Q: What does MACE-MPA-0 (machine-learned potential) give for CrN (chromium(III) nitride) in I4/mmm (ε_biax = +1.2% in the (100) plane)?
A: The atomic volume is 8.8 Å3/atom.
As measured, unstrained CrN (Fm-3m) has a volume of 8.92 Å³/atom (diffraction).

Task: estimate the DFT-PBEsol result for L10 iron palladium.
Answer: atomic volume 13.3 Å3/atom

Q: What does SevenNet-0 (machine-learned potential) give for GeO8Si2Sn in P2/m ([010] axis strained uniaxially by +2%)?
A: The atomic volume is 9.6 Å3/atom.

Q: What does RPBE give for Pb4Se5Sn in I4/mmm (ε_biax = -1% in the (001) plane)?
A: The atomic volume is 30.9 Å3/atom.

Q: What does DFT-PBE give for TaW4 in Fmmm?
A: The atomic volume is 16.5 Å3/atom.

Q: What does DFT-PBE give for AsGaPSb in Pm?
A: The atomic volume is 25.8 Å3/atom.

Task: estimate the PET-OMat-S (machine-learned potential) result for VTa2NbO8 in Pm.
Answer: atomic volume 12.2 Å3/atom

Q: What does PET-MAD-S 1.6 (machine-learned potential) give for HgMg3STe3 in Pmm2 ([100] axis strained uniaxially by -0.5%)?
A: The atomic volume is 31.3 Å3/atom.

Task: estimate the PET-MAD-S 1.6 (machine-learned potential) result for HgLi2Mg in Fm-3m.
Answer: atomic volume 17.6 Å3/atom

Q: What does CHGNet 0.3.0 (machine-learned potential) give for GeLiO5P in Pnma?
A: The atomic volume is 10.3 Å3/atom.

Task: estimate the MACE-MPA-0+D3(BJ) (machine-learned potential) result for SSeZr in P6_3mc.
Answer: atomic volume 23.8 Å3/atom

Task: estimate the DFT-PBEsol result for body-centered cubic gold.
Answer: atomic volume 17.1 Å3/atom
Experiment gives Au (Fm-3m) a volume of 16.88 Å³/atom (293 K, diffraction).

Q: What does DFT-PBE give for CO2 (carbon dioxide) in C222_1?
A: The atomic volume is 8.1 Å3/atom.
In experiments on CO2 (Pa-3), the volume is 14.82 Å³/atom (150 K, diffraction).

Q: What does PBEsol+U give for Sr2NiWO6 in I4/m (remark: not the ground state)?
A: The atomic volume is 12.2 Å3/atom.
As measured, it has a volume of 12.22 Å³/atom (diffraction).

Task: estimate the DFT-PBE result for Al3In2N8Sc3 in Cm.
Answer: atomic volume 10.9 Å3/atom

Q: What does DFT-PBEsol give for SiSn in Imm2 (ε_biax = -1.2% in the (001) plane)?
A: The atomic volume is 26.4 Å3/atom.

Q: What does DFT (LDA) give for NbW in Cmmm?
A: The atomic volume is 16.2 Å3/atom.

Task: estimate the PET-MAD-S 1.6 (machine-learned potential) result for B20 NiSi in P213.
Answer: atomic volume 11.2 Å3/atom
Experimentally, NiSi (Pnma) has a volume of 12.15 Å³/atom (diffraction).

Q: What does rigid-ion Morse (force field) give for Sc2O3 (scandium sesquioxide) in R-3c ([1-100] axis strained uniaxially by -2%)?
A: The atomic volume is 11.7 Å3/atom.
In experiments on unstrained Sc2O3 (Ia-3), the volume is 11.96 Å³/atom (diffraction).

Task: estimate the DFT-PBE result for Na2AuInP2 in P-4m2.
Answer: atomic volume 21.6 Å3/atom

Task: estimate the PET-OMAD-S (machine-learned potential) result for berthierite (FeSb2S4) in Pnma.
Answer: atomic volume 19.0 Å3/atom
When FeSb2S4 (Pnma) is measured, the volume is 21.77 Å³/atom (diffraction).

Q: What does rev-vdW-DF2 give for ZrMoSTe3 in P3m1?
A: The atomic volume is 25.7 Å3/atom.

Q: What does MACE-MPA-0 (machine-learned potential) give for PPbSr in P-6m2?
A: The atomic volume is 29.6 Å3/atom.

Q: What does PBE+D3 give for wurtzite cadmium monosulfide?
A: The atomic volume is 25.3 Å3/atom.
Measurements on CdS (P63mc) find a volume of 25.12 Å³/atom (diffraction).